Cs<sub>2</sub>KOI [No. 123]
functional: DFT-LDA
S-wave velocity of the polycrystalline material: 1.718 km s⁻¹
Debye temperature derived from elastic moduli: 176.7 K

B2AsSb [P-4m2], -2.25% uniaxial strain along [001]
functional: hybrid DFT (HSE06)
theoretical minimum vertical band gap: 1.249 eV

magnesium cadmium oxide (MgCd<sub>3</sub>O<sub>4</sub>) [No. 215]
functional: MACE-MPA-0+D3(BJ) (machine-learned potential)
lowest ω<sub>opt</sub>(Γ) (< 0 if imaginary): 73.06 cm⁻¹

AgCuGa<sub>2</sub>S<sub>2</sub>Te<sub>2</sub> [No. 5]
functional: MS2
remark: doubtful: it includes the strain energy of another functional's geometry
heat of formation: -0.33 eV atom⁻¹

lead tin selenide (PbSnSe<sub>2</sub>) [No. 123], +0.8% isotropic strain within the (001) plane
functional: DFT (PBEsol)
elastic strain energy: 1.538 meV per atom
average in-plane stress (tensile positive): 1.136 GPa

tungsten molybdenum silicide (W<sub>2</sub>MoSi<sub>6</sub>) [No. 21]
functional: mBEEF
remark: doubtful: it includes the strain energy of another functional's geometry
heat of formation: -0.24 eV atom⁻¹

ZrSn<sub>3</sub>S<sub>6</sub>Se<sub>2</sub> [No. 12]
functional: DFT (PBEsol)
remark: doubtful: the gap is so narrow that the bands may be inverted
average electron effective mass: 0.41 mₑ

tungsten molybdenum carbide (W<sub>2</sub>MoC<sub>3</sub>) [No. 8]
functional: DFT (r2SCAN)
volume: 10.4 Å3/atom

ZrTiO<sub>4</sub> (zirconium titanate) [No. 5], -1.5% isotropic strain within the (001) plane
functional: DFT (r2SCAN)
remark: without LO-TO splitting
highest phonon wavenumber at q = 0 (without LO–TO splitting): 684 cm⁻¹
measured: unstrained ZrTiO4 (alloy, Pbcn): highest zone-centre phonon = 799 cm⁻¹ (Raman spectroscopy)

SbB<sub>4</sub>P<sub>3</sub>As<sub>2</sub> [No. 160], at 6 GPa
functional: HSE12
theoretical band gap: 0.00 eV

VNb2CN2 [Amm2]
functional: AM05
theoretical band gap: 0.00 eV

Sr<sub>2</sub>Mn<sub>2</sub>OS<sub>2</sub>F<sub>2</sub> [No. 139]
functional: r2SCAN+rVV10
volume: 16.6 Å3/atom

cesium potassium gold phosphide (CsKAuP) [No. 11]
functional: AK13
remark: doubtful
hole effective mass (harmonic mean over directions): 3.063 mₑ

Mg<sub>3</sub>TiIr<sub>4</sub> intermetallic [No. 123]
functional: DFT (PBEsol)
lowest ω<sub>opt</sub>(Γ) (< 0 if imaginary): 86.74 cm⁻¹
e-ph resistivity at room temperature (I ∥ ab): 5.549 micro-ohm cm
phonon-induced electrical resistivity in the c direction at room temperature: 4.850 micro-ohm cm
λ<sub>e</sub>-ph: 0.173
conduction-electron mean free path at room temperature: 22.50 nm

Pd5AgSi [P4/mmm]
functional: DFT (r2SCAN)
heat of formation: -0.36 eV atom⁻¹

Zr<sub>4</sub>NiCu<sub>3</sub> intermetallic [No. 123]
functional: PET-OMat-S (machine-learned potential)
c<sub>44</sub>: 32.69 GPa
Poisson's ratio ν<sub>H</sub> in the Hill approximation: 0.411
polycrystalline P-wave velocity: 4.475 km s⁻¹
S-wave velocity of the polycrystalline material: 1.743 km s⁻¹
Debye temperature derived from elastic moduli: 228.1 K